{"formula": "Hf-Zr-Ni compound HfZrNi6", "sg": "No. 187", "case": "+3% uniaxial strain along [11-20]", "xc": "DFT (PBE)", "remark": "doubtful", "average transverse strain [%]": -0.904}
{"formula": "SnSrTi2O6", "sg": "P4mm", "xc": "PBE+U", "remark": "doubtful", "electron effective mass [m0]": 0.80}
{"formula": "CdMg4SeTe4", "sg": "R-3m", "xc": "MACE-MPA-0 (machine-learned potential)", "Voigt–Reuss–Hill shear modulus [GPa]": 21.81, "aggregate Young's modulus Y (VRH) [GPa]": 56.22, "elastic stiffness c11 [GPa]": 73.18, "elastic stiffness c12 [GPa]": 28.98, "elastic stiffness c13 [GPa]": 29.03, "elastic stiffness c33 [GPa]": 79.38}
{"formula": "HfAl", "sg": "Imma", "measured": "HfAl (amorphous): density 8.34 g/cm³ (mechanically alloyed powder, hot pressed to full density)", "xc": "DFT (PBEsol)", "density [g/cm^3]": 9.179, "mean nearest-neighbour (NN) spacing [Å]": 2.837}
{"formula": "YIn2Al2N5 (yttrium indium aluminum nitride)", "sg": "No. 8", "case": "+2% uniaxial strain along [010], other dimensions held", "xc": "DFT (PBE)", "mean nearest-neighbour (NN) spacing [Å]": 2.007, "minimum first-shell coordination distance d_min of Al [Å]": 1.900, "longest Al–neighbour distance in the first coordination sphere [Å]": 2.014}
{"formula": "Sr2Bi2O4BrCl", "sg": "No. 38", "case": "-2.25% biaxial strain in the (001) plane", "xc": "GLLB-SC", "calculated minimum direct band gap [eV]": 5.629}
{"formula": "Ga-II", "sg": "No. 220", "xc": "DFT (PBE)", "mean density of states in a window of roughly ±0.2 eV centred on E_F [states/eV per atom]": 0.407}
{"formula": "MoCrC2Se2", "sg": "No. 10", "xc": "DFT (PBEsol)", "density [g/cm^3]": 6.409, "mean nearest-neighbour (NN) spacing [Å]": 2.087, "lattice parameter a [Å]": 5.020, "unit-cell edge length b [Å]": 3.041, "c lattice constant [Å]": 5.819, "β angle of the conventional unit cell [deg]": 105.8}
{"formula": "Ba3C (barium carbide)", "sg": "No. 193", "xc": "RPBE", "mean density of states in a window of roughly ±0.2 eV centred on E_F [states/eV per atom]": 0.715}
{"formula": "Au", "measured": "volume 16.96 Å³/atom (diffraction)", "xc": "DFT (PBE)", "volume per atom [Å³ per atom]": 18}
{"formula": "Pb3Si5C4Ge4", "sg": "No. 6", "xc": "DFT (PBE)", "remark": "doubtful: it includes the strain energy of another functional's geometry", "enthalpy of formation [eV per atom]": 0.5}
{"formula": "AuBiF4", "sg": "Cmmm", "xc": "PBE+D3(BJ)", "lattice parameter a [Å]": 7.478, "unit-cell edge length b [Å]": 8.311, "c lattice constant [Å]": 3.767, "density [g/cm^3]": 6.837, "mean nearest-neighbour (NN) spacing [Å]": 2.302}